Simulation summary

Measurements on SbO2 (Pna21) find a band gap of 3.26 eV (powder, UV-vis absorption at room temperature). At the HSE06 level, cervantite (SbO<sub>2</sub>) shows a computed band gap of 3.4 eV.
According to HSE06, Bi<sub>2</sub>ScS<sub>4</sub>Cl (No. 12) has a computed least direct gap of 2.83 eV.
At the r²SCAN level, BaIn<sub>2</sub>Bi<sub>2</sub> (No. 194) shows a formation energy of -0.5 eV/atom.
At the r²SCAN+rVV10 level, LiBaAs<sub>7</sub> (No. 40) shows a volume of 28 Å³/atom.
According to PBE, Ho<sub>2</sub>Cr<sub>2</sub>C<sub>3</sub> (No. 12) (remark: 4f moments left out) has a net magnetic moment of 0.0 μB/atom.
At the PBE level, Mn<sub>2</sub>ReN<sub>3</sub> (No. 194) shows a largest atomic moment of 2.71 μB, a magnetisation of 0.00 T, a size of the spin polarisation at Fermi level of 0.0 % and a lead of parallel spins over the best other order of -188 meV per magnetic atom.
According to r²SCAN, Li4SiS4 (P42/nmc) has a net magnetic moment of 0.0 μB/atom.
According to r²SCAN, AgCd (No. 227) has a density of 9.73 g/cm³, an energy above competing phases of 37 meV/atom, a cohesive energy of 2.00 eV/atom and a states at Fermi level of 0.25 per eV per atom.
At the r²SCAN+U level, MnSiF<sub>6</sub> (No. 176) shows a largest atomic moment of 4.31 μB, a magnetisation of 0.00 T and a lead of parallel spins over the best other order of -1 meV per magnetic atom.
According to PBE, GdScGe (No. 139) has a volume of 24 Å³/atom.
According to PBE, D019 YMg<sub>3</sub> has a formation energy of -0.1 eV/atom.
According to PBE, Sc<sub>2</sub>MnCo<sub>3</sub> (No. 166) has a computed band gap of 0.0 eV.
According to HSE06, KH<sub>4</sub>Cl<sub>5</sub> (No. 88) has a computed band gap of 7.0 eV.
Measurements on Ba2FeWO6 (I4/m) find an ordered moment of 3.49 μB (for Fe, 10 K, neutron powder diffraction). At the r²SCAN+U level, Ba<sub>2</sub>FeWO<sub>6</sub> (No. 99) shows a largest atomic moment of 3.36 μB, a magnetisation of 0.00 T and a lead of parallel spins over the best other order of -42 meV per magnetic atom.
According to PBE, Ba<sub>2</sub>CdTeO<sub>6</sub> (No. 225) has a volume of 15 Å³/atom.
At the PBE level, 12R-Ba4CeMn3O12 shows a largest atomic moment of 2.29 μB, a magnetisation of 0.00 T and a lead of parallel spins over the best other order of -74 meV per magnetic atom.
According to r²SCAN+rVV10, La<sub>2</sub>O<sub>2</sub>Br (No. 129) has a density of 5.56 g/cm³, an energy above competing phases of 23 meV/atom, a cohesive energy of 6.36 eV/atom and a states at Fermi level of 0.23 per eV per atom.
According to r²SCAN+rVV10, Ba<sub>2</sub>SrI<sub>3</sub>Br<sub>3</sub> (No. 174) has a net magnetic moment of 0.0 μB/atom.
At the HSE06 level, ZnThWO6 (Cm) shows a computed band gap of 3.5 eV.
At the r²SCAN level, ThTaN<sub>3</sub> (No. 74) shows a volume of 13 Å³/atom.
At the r²SCAN level, Sc<sub>5</sub>Mg (No. 166) shows a density of 2.79 g/cm³, an energy above competing phases of 48 meV/atom, a cohesive energy of 3.61 eV/atom and a states at Fermi level of 1.07 per eV per atom.
At the HSE06 level, La<sub>2</sub>I<sub>3</sub> (No. 12) shows a computed least direct gap of 0.77 eV.
Experiment gives HfSiO4 (I41/amd) a volume of 10.73 Å³/atom (diffraction). According to PBEsol, HfSiO<sub>4</sub> (No. 141) has a volume of 11 Å³/atom.
According to r²SCAN+U, CsFeO<sub>2</sub> (No. 19) has a density of 4.91 g/cm³ and an energy above competing phases of -110 meV/atom.
According to r²SCAN+U, Mn2GeRuO6 (R-3) (remark: the magnetic order is undecided) has a net magnetic moment of 0.0 μB/atom.
According to PBE, perovskite YTiO<sub>3</sub> (No. 62) has a formation energy of -3.2 eV/atom.
According to r²SCAN, LaVO<sub>4</sub> (No. 63) has a shear modulus of 30 GPa and a Young's modulus of 82 GPa.
According to G0W0 from r²SCAN, Rb<sub>2</sub>TeSe<sub>4</sub> (No. 12) (gap: G0W0, wavelength: 589, thickness: 500) has a computed band gap by G0W0 to which the spectrum is moved of 1.98 eV.
According to r²SCAN+rVV10, CsReCl<sub>4</sub> (No. 15) has a lead of parallel spins over the best other order of -112 meV per magnetic atom.
According to r²SCAN, NbBC (Cmcm) has a net magnetic moment of 0.0 μB/atom.
According to PBE, ReIr (No. 51) has a volume of 15 Å³/atom.
At the r²SCAN+U level, Li<sub>3</sub>Ni<sub>2</sub>RuO<sub>6</sub> (No. 5) shows a computed least direct gap of 1.17 eV.